Computed values

ordered In0.5Ga0.25Al0.25Sb [Pm] by revTPSS (remark: doubtful: it includes the strain energy of another functional's geometry) => energy of formation -0.05 eV per atom
AsO3Pb [Fm-3m], at a pressure of 2 GPa by HSE06@PBE => computed smallest direct gap 2.081 eV
3C-CSi [F-43m] by GFN1-xTB (tight binding) => energy relative to the R3m structure -17.05 meV/atom
LiPSe2 [Cc], same cell size and shape as LiAsSe2 by DFT-LDA (remark: doubtful) => hole mass (harmonic mean over directions) 0.817 m_e
CoNiRuSi6 [P3m1] by DFT (PBE) => density of states within about 0.2 eV of the Fermi level 0.359 states/eV per atom
ordered Ga0.375Al0.625As [P3m1], under biaxial strain of +1.2% in the (11-20) plane by DFT (PBE) => mean electron mass 0.06 electron masses
LuCdAlC2 [P-4m2] by DFT (PBE) => volume 16.3 Å³ per atom
fluorite-type CoSi2 by r2SCAN meta-GGA => volume 12.5 Å³ per atom [observed: volume = 12.87 Å³/atom (diffraction)]
Ge3Zr5 [P6_3/mcm], +1% [0001] uniaxial strain by DFT (PBEsol) => mean transverse strain -0.153 %
ordered Sn0.1Ge0.9 [Imm2], +1.6% [001] uniaxial strain by DFT-LDA => density of states within about 0.2 eV of the Fermi level 0.031 states/eV per atom, energy relative to the unstrained cell 1.608 meV/atom, uniaxial stress, positive in tension 1.355 GPa
ordered Al0.5Ga0.5N [P3m1], under biaxial strain of -1% in the (11-20) plane by PET-MAD-S 1.6 (machine-learned potential) => energy relative to the unstrained cell 2.752 meV/atom, mean in-plane stress, positive in tension -4.064 GPa
CNa6Te [P-6m2], same cell size and shape as Ag6CTe by PBE+rVV10L => computed band gap 0.00 eV
BiFe2O6Ru [R3] by DFT (PBEsol) (remark: not the ground state) => density of states within about 0.2 eV of the Fermi level 0.825 states/eV per atom, spin polarisation near the Fermi level -33.30 %, largest spin moment on one atom 3.320 μB
ordered PdGe0.25Si0.75 [Pm] by PET-OMat-S (machine-learned potential) => volume 15.5 Å³ per atom
Se4SnTeZn4 [R3m] by DFT (PBE) => hole mass (harmonic mean over directions) 0.317 m_e
ordered Cd0.5Zn0.5Sb2 [F222] by PET-OMat-S (machine-learned potential) (remark: without LO-TO splitting) => top optical phonon 160 cm⁻¹